Computed values

NdNi5Hg [Pnma] / DFT (PBE) / cell volume per atom 14.8 Å3/atom
Ba2ZrTiO6 [Fm-3m] / DFT (PBEsol) / cell volume per atom 13.6 Å3/atom
Ag5FCl4 [I4/mmm], +1% (100) biaxial strain / PET-OMAD-S (machine-learned potential) / cell volume per atom 20.5 Å3/atom
TiO2 [P6222], +2% (10-10) biaxial strain / PET-OMat-S (machine-learned potential) / cell volume per atom 20.5 Å3/atom; vs observed: unstrained TiO2 (P42/mnm): volume 10.41 Å³/atom (diffraction)
NbVWS8 [Cm], under 3 GPa pressure / r2SCAN+D3(BJ) / cell volume per atom 24.5 Å3/atom
AlB3N4 [P-6m2], at 0.5 GPa / optB86b-vdW / cell volume per atom 10.5 Å3/atom
PtAl2 [I4/mmm], -2% (001) biaxial strain / r2SCAN meta-GGA / cell volume per atom 14.6 Å3/atom; vs observed: unstrained PtAl2 (Fm-3m): volume 17.20 Å³/atom (diffraction)
ZrTaNb2N4 [P-6m2], -3% uniaxial strain along [0001] / r2SCAN meta-GGA / cell volume per atom 10.8 Å3/atom
Mn2Rh2SbIn3 [Pm] / DFT (PBE) / cell volume per atom 18.3 Å3/atom
CeCo2SnGe [I4mm] / DFT (PBE) / cell volume per atom 18.3 Å3/atom
CdHgSe2 [R3m] / DFT (PBE) / cell volume per atom 30.3 Å3/atom
delafossite ScCuO2 [R-3m], +2.4% uniaxial strain along [0001] / PET-OMAD-S (machine-learned potential) / cell volume per atom 12.6 Å3/atom; vs observed: unstrained ScCuO2 (R-3m): volume 12.75 Å³/atom (diffraction)